Calculated properties

GaY4Si3 (space group Cm) by PBEsol (remark: doubtful: it relaxed to a cell whose proportions differ from the given one's by over 8%) -> density of states within about 0.4 eV of the Fermi energy 0.587 states/eV per atom, arithmetic mean of the Voigt and Reuss shear moduli 65.32 GPa, Hill-averaged Young's modulus 157.9 GPa, highest Gamma-point phonon wavenumber of the calculated cell 337.8 cm⁻¹, E_mix (ref. YGa and YSi, both Cmcm) -14.37 meV atom⁻¹, Voigt-Reuss-Hill Poisson ratio ν_VRH 0.208
ZnCaGeH (space group P4/nmm) by MACE-MPA-0 (machine-learned potential) -> ΔE_f -0.43 eV/atom
ScHg2CuSe4 (space group I-4), on the lattice of CuHg2AlSe4 by HSE06 -> theoretical smallest valence-to-conduction band gap at the same k-point 1.812 eV
monoclinic BiBa2SbO6, +3% uniaxial strain along [100] by TASK -> theoretical smallest valence-to-conduction band gap at the same k-point 3.732 eV
Al5N2P2As (space group R3m) by r2SCAN -> cell volume per atom 16.6 A^3/atom
wurtzite MgTe (space group P63mc) by PET-OMat-S (machine-learned potential) -> mean phonon thermal conductivity κ_ph at a temperature of 300 K 11.56 W/(m·K), phonon thermal conductivity κ_ph in the plane normal to c at 300 K 11.12 W/(m·K), c-axis lattice thermal conductivity at 300 K 12.43 W/(m·K), direction-averaged lattice contribution to the thermal conductivity at 300 K with every element isotopically pure 12.00 W/(m·K)
BaCa8P6 (space group R-3) by PBEsol -> highest Gamma-point phonon wavenumber of the calculated cell 283.3 cm⁻¹, m_h* (harmonic average over directions) 0.630 m_0
ScRu2GeP (space group I4mm) by PBEsol -> density of states within about 0.2 eV of the Fermi energy 0.352 states/eV per atom, arithmetic mean of the Voigt and Reuss shear moduli 76.92 GPa, Hill-averaged Young's modulus 202.0 GPa, elastic modulus C11 294.5 GPa, elastic modulus C12 141.0 GPa, elastic modulus C13 116.6 GPa
Co (space group Pm-3n) by r2SCAN (remark: without LO-TO splitting) -> ω_max(Γ) 379 cm⁻¹
cubic Laves phase Ir2La by MACE-MPA-0 (machine-learned potential) (remark: without LO-TO splitting) -> ω_max(Γ) 190 cm⁻¹
Cu2RuW (space group Amm2) by PET-OMat-S (machine-learned potential) -> arithmetic mean of the Voigt and Reuss shear moduli 79.96 GPa, Hill-averaged Young's modulus 213.7 GPa, Voigt-Reuss-Hill Poisson ratio ν_VRH 0.336, v_L (polycrystal) 5.052 km/s, transverse acoustic velocity v_T in polycrystalline form 2.509 km/s, θ_D^el 352.4 K
Nb2AsP (space group R3m) by LDA -> density of states within about 0.2 eV of the Fermi energy 0.801 states/eV per atom, mean carrier speed at the Fermi energy 4.440 10⁵ m/s
Sb2As2TeSe5 (space group Cm) by r²SCAN+D3(BJ) -> electron band mass 0.16 m_0
Ba2ZnSn (space group Fm-3m) by HSE06 (remark: doubtful: the gap is so narrow that the bands may be crossed or inverted) -> theoretical smallest valence-to-conduction band gap at the same k-point 0.394 eV
Y2La2O (space group P4/mmm) by PBEsol -> room-temperature resistivity 75.6 μΩ-cm
AlIn3P2As2 (space group Amm2), +0.5% uniaxial strain along [001] by HSE06 -> theoretical E_gap 1.27 eV
AlTi (space group Pmma) by optB88-vdW -> ΔE_f -0.38 eV/atom; vs observed: AlTi (P4/mmm): formation enthalpy = -73 kJ/mol, or -0.3783 eV/atom (from fcc Al and alpha-Ti)
In4CuNi (space group P4/mmm) by PBEsol -> bulk modulus K 84 GPa
Cu (space group R-3m) by EAM (force field) -> cell volume per atom 11.8 A^3/atom; vs observed: Cu (Fm-3m): volume = 11.50 Å³/atom (diffraction)
Ir7In (space group Fm-3m) by LDA (VWN) (remark: doubtful) -> density of states within about 0.2 eV of the Fermi energy 0.793 states/eV per atom
Ti2CO (space group I41/amd) by HSE06 -> cell volume per atom 9.8 A^3/atom
SnCd3Se4 (space group I-42m) by TASK -> m_h* (harmonic average over directions) 0.885 m_0
ScYSi2 (space group Amm2), on the lattice of YScGe2 by PBEsol -> theoretical E_gap 0.00 eV
AuTiB (space group P-3m1) by PBEsol (remark: without LO-TO splitting) -> ω_max(Γ) 927 cm⁻¹
HgP2 (space group Pna21) by PET-OMAD-S (machine-learned potential) -> cell volume per atom 22.6 A^3/atom
Ca4MgZnO6 (space group C2/m) by PBEsol -> electron band mass 0.40 m_0
In2Lu6O (space group Fm-3m) by r2SCAN (remark: doubtful: the result may have an error that comes from the set-up or the analysis) -> lowest ω_opt(Γ) (< 0 if imaginary) 57.72 cm⁻¹, orientation-averaged linear thermal expansion coefficient α_L(300 K) 11.66 ppm/°C
V3Cr (space group Immm) by MACE-MPA-0 (machine-learned potential) -> arithmetic mean of the Voigt and Reuss shear moduli 70.54 GPa, Hill-averaged Young's modulus 191.2 GPa, Voigt-Reuss-Hill Poisson ratio ν_VRH 0.355, v_L (polycrystal) 6.882 km/s, transverse acoustic velocity v_T in polycrystalline form 3.263 km/s, θ_D^el 466.8 K
VLiI3 (space group P63/mmc) by HSE06 (remark: not the ground state) -> max. atomic spin moment m_s 2.802 μB
MgSr2Ba (space group P4/mmm) by HSE06 -> elastic modulus C13 10.36 GPa, elastic modulus C33 19.31 GPa, elastic modulus C44 9.09 GPa, Voigt-Reuss-Hill Poisson ratio ν_VRH 0.251, v_L (polycrystal) 2.845 km/s, transverse acoustic velocity v_T in polycrystalline form 1.640 km/s
Al2CuRhTi2 (space group P-6m2) by r²SCAN+SOC -> density of states within about 0.2 eV of the Fermi energy 0.793 states/eV per atom
SnRbKCl6 (space group P3m1) by HSE06 -> mass per unit volume 2.709 g/cm³, mean NN distance 2.664 angstrom, length of lattice vector a 7.151 angstrom, c-axis length 6.311 angstrom, average distance from Rb to its 15 nearest neighbors 3.831 angstrom, average distance from K to its 15 nearest neighbors 3.817 angstrom